Calculated properties

tetragonal MnSn$_{2}$ (manganese distannide) (space group I4/mcm) / AM05 / total magnetic moment per atom 0.68 μB per atom
hexagonal Ti$_{5}$Si$_{3}$ (pentatitanium trisilicide) (space group P6$_{3}$/mcm) / HSE06 / total magnetic moment per atom 0.00 μB per atom
orthorhombic BiMn$_{2}$O$_{5}$ (space group Pbam) / BEEF-vdW (remark: in its own antiferromagnetic order) / total magnetic moment per atom 0.00 μB per atom
L12 FePt$_{3}$ (space group Pm$\bar{3}$m) / BLYP (remark: in its own antiferromagnetic order) / total magnetic moment per atom 0.00 μB per atom; vs measured: Fe0.25Pt0.75 (alloy, Fm-3m): saturation moment per atom 0.94 μB (4.2 K, magnetization)